Calculated properties

Pb2SnHf3O9 [Cmmm], on the lattice of Pb2SnTi3O9 by r²SCAN → median optical excitation energy 6.953 eV
TaNb2Si6 [P1] by r²SCAN → formation energy -0.51 eV atom⁻¹
Li2CdGeSe2Te2 [Fmm2] by GGA-PBEsol → volume 26.9 A^3/atom
Li2CdSiSe4 [Pmn21] by evGW0@PBEsol → calculated energy gap 3.31 eV
MnFe2Si [Fm-3m] by GGA-PBEsol → density of states within about 0.2 eV of the Fermi energy 1.002 states/eV per atom, average electron speed at the Fermi level 1.350 10⁵ m/s, spin polarization ratio near the Fermi energy 97.74 %, highest spin magnetic moment among all atomic sites 2.373 μ_B
H8TiN2F6 [P-3m1], external pressure of 1 GPa by HSE06+D3 → volume 8.1 A^3/atom; vs experimental value: H8TiN2F6 (P-3m1) at ambient pressure: volume = 8.39 Å³/atom (diffraction)
HfGeSeTe3 [Cmc21], external pressure of 6 GPa by revPBE0 → calculated lowest direct band-gap energy E_dir 1.108 eV
C4H11NO2Te [Pmn21], external pressure of 3 GPa by PET-OMAD-S+D3(BJ) (machine-learned potential) (remark: without LO-TO splitting) → top zone-centre optical mode 3145 cm^-1